{"compound": "La3Rh6Co2B6", "space_group": "Fmmm", "method": "GGA-PBE", "volume [Å³ per atom]": 13.6}
{"compound": "WTiRu2O8", "space_group": "P2/m", "system": "[001] axis strained uniaxially by -0.75%", "method": "PET-MAD-S 1.6 (machine-learned potential)", "volume [Å³ per atom]": 10.7}
{"compound": "trigonal Se", "space_group": "P3221", "system": "-0.75% uniaxial strain along [11-20]", "observed": "unstrained Se (P3121): volume 26.10 Å³/atom (diffraction)", "method": "revPBE+D3", "volume [Å³ per atom]": 27.0}
{"compound": "TmCoP", "space_group": "Pnma", "method": "GGA-PBE", "volume [Å³ per atom]": 15.3}
{"compound": "titanium aluminide (TiAl)", "space_group": "P4/nmm", "system": "[110] axis strained uniaxially by +1%", "method": "r2SCAN meta-GGA", "volume [Å³ per atom]": 16.3}
{"compound": "Cs2PdAgF6", "space_group": "Fm-3m", "method": "PET-MAD-S 1.6 (machine-learned potential)", "volume [Å³ per atom]": 17.2}
{"compound": "chromium(II) bromide (CrBr2)", "space_group": "P4_2/mnm", "method": "PBE+D3(BJ)", "volume [Å³ per atom]": 25.2}
{"compound": "HgZnSTe", "space_group": "Pmm2", "system": "(001) plane strained biaxially by -0.8%", "method": "GGA-PBE", "volume [Å³ per atom]": 27.8}